Simulation summary

With PET-OMat-S (machine-learned potential), we obtain for Nb2MnFe (P4/mmm) a second-order elastic constant C44 of 59.89 GPa, a Hill-averaged Poisson ratio of 0.337, a polycrystalline longitudinal sound velocity of 5.729 km/s, a shear sound speed (polycrystalline) of 2.841 km/s and a Θ_D (elastic) of 389.3 K.
Calculations on tetragonal P1 Pb1 S1 Y1 (No. 123) with DFT-PBE yield a second-order elastic constant C44 of 25.79 GPa.
With PET-OMat-S (machine-learned potential), we obtain for rhombohedral Co2 Cu2 Pt1 (No. 160) a second-order elastic constant C44 of 59.84 GPa, a Hill-averaged Poisson ratio of 0.311, a polycrystalline longitudinal sound velocity of 4.888 km/s, a shear sound speed (polycrystalline) of 2.559 km/s and a Θ_D (elastic) of 367.1 K.
With DFT-PBEsol, we obtain for cubic Co1 In1 Mn1 Nb1 (No. 216) a second-order elastic constant C44 of 99.15 GPa, a Hill-averaged Poisson ratio of 0.305, a polycrystalline longitudinal sound velocity of 5.864 km/s, a shear sound speed (polycrystalline) of 3.103 km/s and a Θ_D (elastic) of 427.9 K.
With PET-MAD-S 1.6 (machine-learned potential), we obtain for hexagonal C2 Ge1 Ta1 (No. 186) a second-order elastic constant C44 of 64.08 GPa.
With SevenNet-l3i5 (machine-learned potential), we obtain for trigonal Hf1 N3 Ta1 Zr1 (No. 156) a second-order elastic constant C44 of 119.6 GPa, a Hill-averaged Poisson ratio of 0.347, a polycrystalline longitudinal sound velocity of 5.744 km/s, a shear sound speed (polycrystalline) of 2.779 km/s and a Θ_D (elastic) of 411.4 K.
With EAM (force field), we obtain for hexagonal Pd1 Pt5 (No. 187) a second-order elastic constant C44 of 42.35 GPa.
Calculations on tetragonal Br5 K2 Na3 (No. 139) with PET-MAD-S 1.6 (machine-learned potential) yield a second-order elastic constant C44 of 7.45 GPa, a Hill-averaged Poisson ratio of 0.256, a polycrystalline longitudinal sound velocity of 3.346 km/s, a shear sound speed (polycrystalline) of 1.916 km/s and a Θ_D (elastic) of 202.9 K.
Calculations on Pt2NBr (P-4m2) with DFT-PBEsol yield a second-order elastic constant C44 of 6.40 GPa and a Hill-averaged Poisson ratio of 0.434.
Calculations on hexagonal diamond Sn (No. 194) with DFT-PBEsol yield a second-order elastic constant C44 of 18.42 GPa, a Hill-averaged Poisson ratio of 0.272, an empirically predicted hardness H_V of 3.429 GPa, a polycrystalline longitudinal sound velocity of 3.581 km/s, a shear sound speed (polycrystalline) of 2.005 km/s and a Θ_D (elastic) of 203.3 K. Experimentally, Sn (I41/amd) has a longitudinal speed of sound of 3.3 km/s (isotropic), a transverse speed of sound of 1.67 km/s (polycrystal, 295 K) and a Debye temperature of 200 K (low-temperature value). Experimentally, Sn (bct, I41/amd) has a Vickers hardness of 5 kgf/mm² (annealed). Experimentally, Sn (beta (white tin), I41/amd) has a Poisson's ratio of 0.33.
Calculations on Cd2ZnS3 (I-4m2) with Stillinger-Weber (force field) yield a second-order elastic constant C44 of 34.31 GPa, a Hill-averaged Poisson ratio of 0.282, a polycrystalline longitudinal sound velocity of 4.997 km/s, a shear sound speed (polycrystalline) of 2.753 km/s and a Θ_D (elastic) of 321.3 K.
Calculations on rhombohedral C8 Si7 Sn1 (No. 160) with PET-OMAD-S (machine-learned potential) yield a second-order elastic constant C44 of 123.5 GPa.
Calculations on tetragonal Au1 Cr1 V2 (No. 123) with MACE-MPA-0 (machine-learned potential) (remark: doubtful: it relaxed to a cell whose proportions differ from the given one's by over 8%) yield a second-order elastic constant C44 of 17.67 GPa, a Hill-averaged Poisson ratio of 0.406, a polycrystalline longitudinal sound velocity of 4.289 km/s, a shear sound speed (polycrystalline) of 1.707 km/s and a Θ_D (elastic) of 238.4 K.
With EAM (force field), we obtain for tetragonal Co1 Fe6 Pt1 (No. 123) a second-order elastic constant C44 of 129.6 GPa.
With MACE-MPA-0 (machine-learned potential), we obtain for tetragonal Co3 Ni2 Si10 (No. 139) a second-order elastic constant C44 of 98.26 GPa, a Hill-averaged Poisson ratio of 0.341, a polycrystalline longitudinal sound velocity of 7.601 km/s, a shear sound speed (polycrystalline) of 3.731 km/s and a Θ_D (elastic) of 529.2 K.
With SevenNet-l3i5 (machine-learned potential), we obtain for tetragonal La1 Li1 O6 Ru2 (No. 123) a second-order elastic constant C44 of 13.96 GPa, a Hill-averaged Poisson ratio of 0.415, a polycrystalline longitudinal sound velocity of 5.903 km/s, a shear sound speed (polycrystalline) of 2.254 km/s and a Θ_D (elastic) of 329.6 K.